First-principles data

Hg2TeS [I-42d] | r2SCAN+rVV10 | bulk modulus B0: 51 GPa
Y2RuGa3 [P6_3/mmc] | DFT-r2SCAN | orbital-resolved DOS at EF for Y 4d (eV⁻¹ per Y atom): 0.46 | orbital-resolved DOS at EF for Ru 4d (eV⁻¹ per Ru atom): 0.47 | orbital-resolved DOS at EF for Ga 4s (eV⁻¹ per Ga atom): 0.026 | orbital-resolved DOS at EF for Ga 4p (eV⁻¹ per Ga atom): 0.21
C26H48Cl2P2Pd [P1] | r2SCAN+rVV10 | electron effective mass mn* (density of states): 6.3 mₑ | Nc at 300 K: 3.9e+20 cm⁻³ | energy offset of the second conduction band from the first: 1.30 eV | hole effective mass mh*: 16 mₑ | hole density-of-states effective mass: 10 mₑ | effective density of states in the valence band at 300 K: 7.9e+20 cm⁻³
DyHoTm2N4 [P2/m] | DFT-r2SCAN | electron effective mass mn* (density of states): 0.56 mₑ | Nc at 300 K: 1e+19 cm⁻³ | energy offset of the second conduction band from the first: 0.00 eV | hole effective mass mh*: 0.47 mₑ | hole density-of-states effective mass: 1.1 mₑ | effective density of states in the valence band at 300 K: 2.9e+19 cm⁻³
MgZn2Sb2 [P-3m1] | DFT-r2SCAN | optical absorption per unit volume of a small spherical particle in water between 400 and 700 nm: 5.3 μm²/μm³ | optical absorption per unit volume of a small spherical particle in water between 700 and 1350 nm: 1.1 μm²/μm³
SrBiO(BO3) [C2/m] | DFT-HSE06 | calculated energy gap: 4.0 eV
C8H8Br2 [P21/c] | r2SCAN+rVV10 | electron mass 12° off the c-axis: 0.96 mₑ | conduction-band effective mass along b: 1.4 mₑ | electron effective mass m* along a direction tilted 12° from the reciprocal axis a*: 1.6 mₑ
Nb2NiIr [P4/mmm] | DFT-r2SCAN | density of states at the Fermi level: 0.76 per eV per atom
La6AsP3Se2 [C2/m] | r2SCAN+rVV10 | plasma energy ħω_p: 3.58 eV | rms electron group velocity at EF: 6.66 ×10⁵ m/s | ρλ: 26.2 ×10⁻¹⁶ Ω m² | smallest principal plasma frequency: 3.48 eV | highest plasma frequency ωp in any direction: 3.67 eV | resistivity–mean free path product along the best axis: 25.1 ×10⁻¹⁶ Ω m²
AgBi2F11 [Ibam] | DFT-r2SCAN | net magnetic moment μ: 0.0 μ_B/atom
Ca2Pd3AgSb4 [P-4m2] | DFT-r2SCAN | real dielectric function ε1(633 nm): -4.3 | optical dielectric constant (imaginary part, 633 nm): 6.7
La2MgIn2 [C2/m] | DFT-r2SCAN | electron occupation of the 5d subshell per lanthanum atom: 2.1 | band center ε_5d − EF of occupied La states: -1.27 eV | electron occupation of the 4f subshell per lanthanum atom: 0.1 | band center ε_4f − EF of occupied La states: -0.77 eV | electron occupation of the 5s subshell per indium atom: 1.2 | band center ε_5s − EF of occupied In states: -5.33 eV
La2Pt4AgZn3 [P-4m2] | DFT-r2SCAN | plasma energy ħω_p: 3.91 eV | rms electron group velocity at EF: 5.14 ×10⁵ m/s | ρλ: 17.6 ×10⁻¹⁶ Ω m² | smallest principal plasma frequency: 3.79 eV | highest plasma frequency ωp in any direction: 3.97 eV | resistivity–mean free path product along the best axis: 17.6 ×10⁻¹⁶ Ω m²
Y(SeO3)F [P-1] | r2SCAN+SOC | spin splitting ΔEVB: 0.00 meV | spin-splitting coefficient αVB: 0.00 eV Å | conduction-band spin splitting Δc: 0.00 meV | k-linear conduction-band spin-splitting coefficient: 0.00 eV Å
VIrB3 [Cmcm] | DFT-r2SCAN | interband contribution to ε2 at 0.5 eV: 36 | interband contribution to ε2 at 0.75 eV: 43 | interband contribution to ε2 at 1 eV: 40 | interband contribution to ε2 at 1.25 eV: 36 | interband contribution to ε2 at 1.5 eV: 29 | interband contribution to ε2 at 2 eV: 23
KCON5 [P2_1/c] | DFT-r2SCAN | splitting of the top two valence bands: 0.00 eV
SrMgSi2P4 [I-4] | DFT-r2SCAN | basal-plane hole effective mass: 1.4 mₑ | effective mass of holes in the c direction: 0.46 mₑ
Na6CdI8 [Fm-3m] | r2SCAN+rVV10 shifted to the HSE06 gap | photon energy at which the direct absorption coefficient reaches 10 μm⁻¹: 4.69 eV | direct-transition absorption coefficient α(589 nm): 0.00 per μm | ideal PCE at 0.5 μm absorber thickness (direct transitions only): 0.9 %
ZnPaBr6 [C2/m] | r2SCAN+rVV10 | saturation magnetization: 0.047 T
SrO [P63/mmc] | DFT-r2SCAN | average volume per atom: 17 A^3/atom [experiment: SrO (Fm-3m): volume 17.19 Å³/atom (298 K, diffraction)]
Ca3Sb2 [P-3m1] | r2SCAN+rVV10 | average atomic basin volume of calcium from Bader analysis: 16.4 Å³ | average atomic basin volume of antimony from Bader analysis: 58.8 Å³
Y4N3S [R-3m] | DFT-r2SCAN | bulk modulus B0: 142 GPa
PuPd2Si2 [I4/mmm] | DFT-r2SCAN | calculated energy gap including spin-orbit interaction: 0.00 eV
Sr3Sc2ZrAs6 [C2/m] | r2SCAN+rVV10 | E_f: -1.3 eV atom⁻¹
ScHfTa2C4 [P2/m] | DFT-r2SCAN | unscreened Drude plasma energy: 5.43 eV | lowest plasmon energy ħω_pl: 22.03 eV | solar energy absorption of an opaque layer: 52 % | light transmittance τv of a 10 nm layer: 34 % | hyperbolic bandwidth: 0.00 eV | mean ε2 over 800–2500 nm (interband only, no Drude term): 7.3
Mg2AuGa [P4/mmm] | DFT-r2SCAN | E_f: -0.4 eV atom⁻¹
Y10Ga3Bi3 [P-62m] | DFT-r2SCAN | net spin magnetisation including spin-orbit coupling: 1.14 μB per formula unit
SrZnSi [P6_3/mmc] | DFT-r2SCAN | real dielectric function ε1(633 nm): 6.9 | optical dielectric constant (imaginary part, 633 nm): 21
HfNi2As [P6_3/mmc] | DFT-r2SCAN | optical absorption per unit volume of a small spherical particle in water between 400 and 700 nm: 11 μm²/μm³ | optical absorption per unit volume of a small spherical particle in water between 700 and 1350 nm: 5.6 μm²/μm³
MgCoGe2 [Cmcm] | DFT-r2SCAN | bulk modulus B0: 105 GPa
Mg5Ag4Au [P4/mmm] | DFT-r2SCAN | density of states at the Fermi level: 0.26 per eV per atom
CaYAg6 [Pm-3] | DFT-r2SCAN | E_f: -0.2 eV atom⁻¹